Relaxed structures from a DFT study of Si on Pb's site in PbS (Fm-3m)

They can include metastable forms and reference structures, such as a clean host or a free molecule. Learned potentials proposed many of the starting structures, and made any amorphous part.

A periodic cell (Pb26S27Si), relaxed in DD-RSH-CAM:
54
Lattice="8.9129 0 -8.9129 0 8.9129 -8.9129 8.9129 8.9129 0" pbc="T T T"
Pb 11.958 11.947 -17.759
Si 9.189 9.126 -17.552
S 8.946 8.995 -15.236
S 11.857 11.905 -14.886
S 14.817 14.846 -14.927
Pb 6.025 8.941 -14.848
Pb 11.982 8.953 -14.764
Pb 8.99 11.945 -14.79
Pb 14.924 11.911 -14.802
Pb 11.954 14.895 -14.794
S 8.859 5.923 -11.988
S 5.85 8.908 -11.981
Pb 8.966 8.903 -11.856
S 11.818 8.909 -11.918
S 8.865 11.87 -11.946
S 14.809 11.859 -11.936
S 11.817 14.845 -11.928
Pb 6.006 5.961 -11.829
Pb 11.938 5.969 -11.822
Pb 2.988 8.94 -11.813
Pb 14.977 8.928 -11.772
Pb 6 11.892 -11.837
Pb 11.947 11.911 -11.824
Pb 8.972 14.895 -11.79
S 8.73 8.697 -9.099
S 5.841 5.919 -8.972
S 11.794 5.962 -8.956
S 5.884 11.869 -8.966
S 8.86 14.644 -8.971
S 8.901 2.494 -8.928
Pb 5.994 2.933 -8.857
Pb 8.953 5.924 -8.883
Pb 5.979 8.906 -8.869
Pb 11.941 8.939 -8.858
S 14.669 8.92 -8.943
S 2.589 8.993 -8.885
Pb 8.964 11.901 -8.872
S 11.851 11.925 -8.946
Pb 6.046 14.897 -8.864
Pb 2.977 5.964 -8.847
S 5.915 2.96 -6.002
S 2.93 5.942 -5.987
S 8.876 5.963 -6.038
S 5.912 8.909 -6.011
S 11.873 8.928 -5.959
S 8.885 11.927 -5.981
Pb 3.045 3.001 -5.878
Pb 0.075 5.961 -5.945
Pb 6.013 5.969 -5.898
Pb 8.977 8.937 -5.894
S 8.891 8.921 -3.161
S 2.916 2.96 -3.005
S 5.89 5.938 -3.028
Pb 0.066 2.93 -2.932
